r2SCAN meta-GGA predicts that intermetallic PdAgCd2 in Fm-3m, No. 225 has a cell volume per atom of 17.8 A^3/atom. In the lab, Ca3GeO (Pm-3m) shows a volume of 21.14 Å³/atom (diffraction). HSE06 hybrid DFT gives Ca3GeO in C2221, No. 20 a cell volume per atom of 21.2 A^3/atom. r2SCAN meta-GGA predicts that Li2SeCl6 in P-31m has a cell volume per atom of 21.1 A^3/atom. Experiment gives InF3 (R-3c) a volume of 15.19 Å³/atom (diffraction). r2SCAN meta-GGA predicts that indium fluoride (InF3) in R-3c, No. 167 has a cell volume per atom of 14.9 A^3/atom. HSE06 hybrid DFT predicts that LiGaAs2O7 in C2, No. 5 has a cell volume per atom of 11.3 A^3/atom. r2SCAN+rVV10 predicts that the sodium antimonide Na5Sb4 in I4/mmm, No. 139 has a cell volume per atom of 26.5 A^3/atom. optB86b-vdW predicts that HgB4N4 in P-6m2, No. 187 has a cell volume per atom of 16.1 A^3/atom. rev-vdW-DF2 predicts that the mercury cadmium bromide Hg2CdBr6 in C222, No. 21 has a cell volume per atom of 33.3 A^3/atom. r2SCAN+rVV10 predicts that the thallium molybdenum oxide Tl2Mo2O7 in P-1, No. 2 has a cell volume per atom of 16.2 A^3/atom. r2SCAN meta-GGA predicts that CsNbN2 in Fd-3m has a cell volume per atom of 22.0 A^3/atom. r2SCAN meta-GGA gives intermetallic SrHg3Pb in I4mm, No. 107 a cell volume per atom of 29.4 A^3/atom. GGA-PBEsol predicts that the scandium aluminum boride ScAlB4 in P6/mmm, No. 191 has a cell volume per atom of 9.1 A^3/atom.